First-principles data

[PBEsol] Zr2TiC3 (Immm): bulk resistivity at room temperature = 19 μΩ·cm
[SevenNet-l3i5 (machine-learned potential)] Mg8Cu2AlZn (P422), [001] axis strained by +1%, remaining dimensions unchanged (remark: without LO-TO splitting): highest optical phonon frequency at Γ = 275 cm-1
[PBEsol] Be3Zn3SeTe5 (P3m1): Debye temperature derived from elastic moduli = 274.3 K
[PBEsol] WMoRhPt (Pmmm): B_0 = 315 GPa
[LDA] ordered In0.5Ga0.5P (Cmmm): average volume per atom = 23 Å^3/atom
[GW (G0W0 from HSE06)] ScAl3C3 (P63/mmc): theoretical smallest direct gap = 2.557 eV
[HSE06+D3(BJ)] WVMo2S8 (P-6m2): enthalpy of formation = -1.1 eV/atom
[r2SCAN] AgZn2GaTe4 (I-42m) (remark: without LO-TO splitting): highest optical phonon frequency at Γ = 205 cm-1
[HSE06] NiAs-type aluminum arsenide (P63/mmc), uniaxial strain ε = -1% along [0001] (remark: without LO-TO splitting): highest optical phonon frequency at Γ = 423 cm-1 [experiment: unstrained AlAs (zinc blende, F-43m): highest zone-centre phonon 363 cm⁻¹ (Raman)]
[optB88-vdW] LaPdP (I41md): D(E) averaged from about 0.2 eV below to about 0.2 eV above E_F = 0.409 states/eV per atom
[PBEsol] ordered Al0.25Ga0.75O (C2): average volume per atom = 13 Å^3/atom
[MACE-MPA-0 (machine-learned potential)] SrPdH6 (R-3m), -2.25% uniaxial strain along [0001], other dimensions held: strain energy = 0.916 meV per atom, longitudinal stress in uniaxial tension (+) or compression (−) = -1.276 GPa